Simulation summary

[DFT-r2SCAN] Rh₂ZnGe (#225): volume = 13.5 Å³ per atom
[DFT-PBEsol] Si₂N₂O (#36), uniaxially strained by -0.5% along [001] (remark: without LO-TO splitting): top optical phonon = 1059 cm⁻¹
[BEEF-vdW] V₃In (#223): density of states within about 0.2 eV of the Fermi level = 2.019 states/eV per atom
[BEEF-vdW] ZrIrPtZn (#119): calculated band gap = 0.00 eV
[PET-MAD-S 1.6 (machine-learned potential)] Al₃Zn₂Sn (#123): lowest optical phonon at the zone centre (negative if imaginary) = -26.45 cm⁻¹
[DFT-r2SCAN] Mg₃Hf₂TiIr₃Ga₃ (#44): lowest optical phonon at the zone centre (negative if imaginary) = 69.13 cm⁻¹, mean electronic relative permittivity = 18.01, long-wavelength refractive index (mean over directions) = 4.243
[HSE12s] Y₃Ag₂Ga (#123): elastic constant C33 = 105.4 GPa, elastic constant C44 = 42.82 GPa, Poisson's ratio (Hill average) = 0.273, longitudinal speed of sound in a polycrystal = 4.207 km/s, transverse speed of sound in a polycrystal = 2.351 km/s, elastic Debye temperature = 270.4 K
[PET-OMat-S (machine-learned potential)] MgNi2Si2 (I4/mmm): elastic constant C44 = 14.03 GPa, Poisson's ratio (Hill average) = 0.411, longitudinal speed of sound in a polycrystal = 5.751 km/s, transverse speed of sound in a polycrystal = 2.238 km/s, elastic Debye temperature = 312.1 K
[HSEsol] Ti₃SnC (#221): calculated band gap = 0.00 eV
[rVV10] Hf₂SSe₂Te (#156), fixed Ge₂SSe₂Te cell: lowest optical phonon at the zone centre (negative if imaginary) = 23.65 cm⁻¹
[PBEsol+D3] CsHgF (#129) (remark: without LO-TO splitting): top optical phonon = 192 cm⁻¹
[DFT-r2SCAN] ScW (#129), fixed TiW cell: resistivity times mean free path, ρλ (in the basal plane) = 8.894 10⁻¹⁶ Ω m², resistivity times mean free path, ρλ (along c) = 16.95 10⁻¹⁶ Ω m²
[r²SCAN+SOC] MgMoN₂ (#194), uniaxially strained by -1% along [0001]: volume = 9.6 Å³ per atom [experiment: unstrained MgMoN2 (P63/mmc): volume = 9.68 Å³/atom (298 K, diffraction)]
[r²SCAN+SOC] TiV₂Ga₄ (#139): volume = 14.7 Å³ per atom
[PET-OMat-S (machine-learned potential)] ZrNb₂Si₂C₅ (#160): energy of formation = 0.08 eV per atom
[DFT (LDA)] Pd3Hg (I4/mmm): volume = 15.4 Å³ per atom
[LDA (VWN)] C49 HfSi₂, (010) in-plane biaxial strain of +1.5%: density of states within about 0.2 eV of the Fermi level = 0.264 states/eV per atom
[MACE-MPA-0 (machine-learned potential)] ScAlTa₂O₈ (#65): volume = 11.4 Å³ per atom
[DFT-r2SCAN] SrMgNI (#164): lowest optical phonon at the zone centre (negative if imaginary) = 44.45 cm⁻¹
[PET-OMat-S (machine-learned potential)] Ca₃MgCu₂ (#123): energy of formation = -0.05 eV per atom
[DFT-r2SCAN] Sr₂PtO₄ (#65): mean electron mass = 1.71 electron masses
[DFT-HSE06] TiTaGaC (P-3m1): lowest optical phonon at the zone centre (negative if imaginary) = 79.59 cm⁻¹
[RPA@r²SCAN] Li3IrO4 (Cmmm) (remark: not the ground state): energy of formation = -1.59 eV per atom
[DFT-r2SCAN] LaNi₃Cu₂ (#191), +2.4% (0001) biaxial strain, out-of-plane dimension fixed: lowest optical phonon at the zone centre (negative if imaginary) = 49.19 cm⁻¹
[TPSS] Mg₄As₂O (#139) (remark: doubtful): hole mass (harmonic mean over directions) = 0.371 m_e
[DFT-r2SCAN] AlHCl (#139): calculated smallest direct gap = 2.698 eV
[DFT-HSE06] Ca₂Cu₄Te₃Se (#8), P = 3 GPa: calculated band gap = 1.71 eV
[DFT-r2SCAN] Ba2AlNbO6 (Fm-3m): calculated band gap = 3.46 eV
[DFT-PBEsol] Ti₆Cd₂Cu (#69), uniaxially strained by +2.25% along [010]: density of states within about 0.2 eV of the Fermi level = 0.858 states/eV per atom, energy relative to the unstrained cell = 0.901 meV/atom, uniaxial stress, positive in tension = 0.770 GPa
[DFT-r2SCAN] ordered Mg₀.₇₅Cd₀.₂₅Se (#115): calculated band gap = 2.54 eV
[DFT-PBEsol] zinc blende MgTe: bulk modulus = 37 GPa
[PET-OMat-S (machine-learned potential)] NbMoCN (#187): elastic constant C44 = 193.8 GPa, Poisson's ratio (Hill average) = 0.262, longitudinal speed of sound in a polycrystal = 8.088 km/s, transverse speed of sound in a polycrystal = 4.593 km/s, elastic Debye temperature = 685.4 K